Simulation summary

1. beta-cristobalite silicon dioxide [I-42d, tetragonal], +0.5% biaxial strain in the (001) plane: GW (G₀W₀@PBE) calculated band-gap energy 8.8 eV; vs lab value: unstrained SiO2 (quartz, P3121): band gap 9.0 eV (approximate)
2. SnPtS<sub>4</sub>, isolated sheet: HSEsol calculated band-gap energy 2.1 eV
3. Ti3TaO8 [Immm]: GGA-PBEsol calculated band-gap energy 0.0 eV
4. Cu<sub>2</sub>GaAlO<sub>4</sub> [Pnnm, orthorhombic], -4.5% biaxial strain in the (001) plane, other dimensions held: HSEsol calculated band-gap energy 3.6 eV; vs lab value: unstrained CuAl0.5Ga0.5O2 (alloy, R-3m): band gap 2.84 eV (optical absorption)